First-principles data

* BiCl6Er [C2, no. 5]: HSE06+D3 cell volume per atom 29 Å³ per atom
* C2GdKO6 [C2/c, no. 15]: r2SCAN+rVV10 cell volume per atom 13 Å³ per atom
* Al3Sb3Zr10 [Fmm2, no. 42]: r2SCAN cell volume per atom 21 Å³ per atom
* chromium(II,III) fluoride [C2/c, no. 15]: r2SCAN+rVV10 cell volume per atom 12 Å³ per atom [experiment: volume 12.85 Å³/atom (diffraction)]
* CdHgMg2S4 [I-42m, no. 121]: r2SCAN+rVV10 cell volume per atom 24 Å³ per atom
* Ta4CoC2 [Cmcm]: r2SCAN cell volume per atom 13 Å³ per atom
* stannite Ag2CdGeSe4 [I-42m, no. 121]: r2SCAN cell volume per atom 26 Å³ per atom
* C2InTaTi2 [P6_3/mmc, no. 194]: r2SCAN cell volume per atom 14 Å³ per atom